First-principles data

[vdW-DF-C09] PbSrZrSnO6 (P4/mmm): m_e* = 0.39 m₀
[PBE+D3(BJ)] VSnS2Se2 (P3m1): magnetization M = 0.2 μB/atom
[vdW-DF-C09] lithium tantalum niobium oxide (Li2TaNbO6) (R3): formation energy from the elements = -2.9 eV atom⁻¹
[GLLB-SC] ordered Ge0.5Si0.5O2 (Cmmm), under uniaxial strain of -0.8% in the [100] direction: m_e* = 0.39 m₀
[r2SCAN+rVV10] Fe-Co-Ni compound Fe7Co4Ni3 (P4/mmm): theoretical energy gap = 0.0 eV
[GGA-PBEsol] HfTiO4 (R-3m), at 5 GPa: volumetric strain = -1.782 %
[PET-OMAD-S (machine-learned potential)] In3Ga2N3As2 (Imm2): cell volume per atom = 18 Å3/atom
[GFN1-xTB (tight binding)] wurtzite CuI (P63mc), +0.8% uniaxial strain along [0001]: cell volume per atom = 30 Å3/atom; vs expt.: unstrained CuI (P63mc): volume = 28.51 Å³/atom (diffraction)
[PET-OMAD-S (machine-learned potential)] vanadium niobium carbide (VNbC2) (Fd-3m): cell volume per atom = 10 Å3/atom
[rigid-ion Morse (force field)] Mg4SnSiO8 (P3m1), +1.5% strain along [0001], no Poisson relaxation: strain energy per atom = 2.104 meV/atom, uniaxial stress (+ tensile, − compressive) = 3.809 GPa
[GGA-PBEsol] magnesium cadmium zinc oxide (Mg3CdZn2O6) (Cm), +1% biaxial strain parallel to (001): cell volume per atom = 13 Å3/atom
[GGA-PBEsol] Ca-Ni compound CaNi5 (P6/mmm): formation energy from the elements = -0.1 eV atom⁻¹